DFT results

compound	symmetry	system	method	remark	result	lab value
antimony trisulfide	C2/m	at 2 gigapascals	PBE+D3(BJ)	-	mean atomic volume 22.1 Å³ per atom	Sb2S3 (Pnma) at ambient pressure: volume 24.33 Å³/atom (225 K, diffraction)
ErPtCu4	F-43m	-	LDA	-	magnetic moment 0.42 μ_B/atom	-
ZrCoN2	R-3m	-	SevenNet-0 (machine-learned potential)	not the ground state; doubtful: it relaxed to a cell whose proportions differ from the given one's by over 8%	stiffness matrix element C11 237.7 GPa; stiffness matrix element C12 309.3 GPa; stiffness matrix element C13 235.8 GPa; stiffness matrix element C33 262.9 GPa; stiffness matrix element C44 43.48 GPa	-
rock-salt thallium iodide	-	(001)-plane biaxial strain: +0.5%	HSE06@PBE	-	calculated energy gap 2.75 eV	unstrained TlI (Cmcm): band gap 2.8 eV